CoSiC4O4F3 (Cmce): calculated and measured properties

### Volume
| source | value | notes |
|---|---|---|
| r2SCAN+U+rVV10 | 14.83 Å³/atom | calculated |
| expt. | 16.79 Å³/atom | diffraction |